{"formula": "Al1 O4 P1", "sg": "Cc", "xc": "the Bethe-Salpeter equation (on r²SCAN's bands)", "binding energy of the lowest singlet exciton by the Bethe-Salpeter equation [eV]": 1.278, "height of the lowest singlet exciton above the lowest triplet [meV]": 173.8}
{"formula": "Au1 Cs1 Rb4 Sn4", "sg": "I-4", "xc": "hybrid DFT (HSE06)", "theoretical band gap [eV]": 1.2}
{"formula": "Eu2 F7 K1", "sg": "Cmmm", "xc": "DFT (r2SCAN)", "volume [Å³/atom]": 18}
{"formula": "Cs1 Cu3 S2", "sg": "P-3m1", "xc": "DFT-PBE", "volume [Å³/atom]": 29}
{"formula": "SrZr2SnS6", "sg": "Pmn21", "case": "start: r²SCAN", "xc": "GW (G₀W₀@r²SCAN)", "theoretical band gap [eV]": 2.0}
{"formula": "Ag2 Br2 O4 Sr3", "sg": "I4/mmm", "xc": "rev-vdW-DF2", "density [g/cm³]": 5.75, "energy above competing phases [meV/atom]": -9, "states at Fermi level [per eV per atom]": 0.13}
{"formula": "La1 O11 Sr2 Ta3", "sg": "Immm", "xc": "hybrid DFT (HSE06)", "theoretical band gap [eV]": 4.6}
{"formula": "ScCrB3", "sg": "Cmcm", "xc": "DFT (r2SCAN)", "shear modulus [GPa]": 194, "Young's modulus [GPa]": 429}
{"formula": "Cl6 K1 Mn1 Tl1", "sg": "Pc", "xc": "r²SCAN+rVV10", "magnetic moment [μB/atom]": 0.0}
{"formula": "Dy1 Mg3", "sg": "P6_3/mmc", "xc": "DFT-PBE", "bulk modulus [GPa]": 40}
{"formula": "La1 Li1 O7 Ta2", "sg": "I-4m2", "xc": "hybrid DFT (HSE06)", "theoretical least direct gap [eV]": 4.12, "density [g/cm³]": 6.91, "energy above competing phases [meV/atom]": 68}
{"formula": "Au5 Ho2", "sg": "C2/m", "xc": "DFT-PBE", "remark": "4f levels left out", "theoretical band gap [eV]": 0.0}
{"formula": "Al2 Te4 Zn1", "sg": "P-4m2", "xc": "r²SCAN+rVV10", "density [g/cm³]": 4.75, "cohesive energy [eV/atom]": 3.19, "experiment": "Al2 Te4 Zn1 (phase not stated): density 4.95 g/cm³ (defect chalcopyrite structure uncertain)"}
{"formula": "Au1 Mn5 Sn2", "sg": "P4/mmm", "xc": "DFT (r2SCAN)", "theoretical band gap [eV]": 0.0}
{"formula": "metastudtite UO2(O2)·2H2O", "xc": "r²SCAN+rVV10", "theoretical band gap [eV]": 2.5}
{"formula": "MgMn4O8", "sg": "Cm", "xc": "DFT (r2SCAN)", "theoretical least direct gap [eV]": 1.00}
{"formula": "Cr1 I2", "sg": "I4_1/amd", "xc": "r²SCAN+rVV10", "volume [Å³/atom]": 33, "experiment": "Cr1 I2 (Cmc21): volume 33.43 Å³/atom (diffraction)"}
{"formula": "Ca1 Ge1 Hf1 O5", "sg": "C2/c", "xc": "DFT-PBE", "volume [Å³/atom]": 14}
{"formula": "H2 Sc2 Sn1", "sg": "I4/mmm", "xc": "DFT (r2SCAN)", "magnetic moment [μB/atom]": 0.0}
{"formula": "Br6 Os1 S2", "sg": "C2/c", "xc": "r²SCAN+rVV10", "magnetic moment [μB/atom]": 0.0}
{"formula": "MgPtO3", "sg": "R-3", "xc": "DFT (r2SCAN)", "electronic permittivity by r2SCAN": 5.34}
{"formula": "MnNi6Al", "sg": "P4/mmm", "xc": "DFT (r2SCAN)", "largest atomic moment [μB]": 3.53, "magnetisation [T]": 0.85, "size of the spin polarisation at Fermi level [%]": 22, "lead of parallel spins over the best other order [meV per magnetic atom]": 26, "experiment": "Mn0.5Al0.5Ni3 (alloy, Pm-3m): saturation moment per atom 0.465 μB (Spontaneous magnetisation extrapolated to 0 K)"}
{"formula": "SrCaBr4", "sg": "P2/c", "xc": "optB88-vdW", "formation energy [eV/atom]": -2.2}
{"formula": "Fe1 K1 O2", "sg": "R-3m", "xc": "r²SCAN+U", "formation energy [eV/atom]": -1.7, "experiment": "Fe1 K1 O2 (Pbca): formation enthalpy -691 kJ/mol, or -1.79 eV/atom (298 K, thermochemical tables)"}